DFT results

When Sr3Sc2O6 (space group I4/mmm) (+2.25% shear strain between [100] and [001]) is calculated with HSE, the calculated Eg is 4.04 eV.
We ran GGA-PBEsol on CuGaTe2 (space group I4/mcm) and found that its calculated Eg is 0.00 eV. Experimentally, CuGaTe2 (I-42d) has a band gap of 1.2 eV.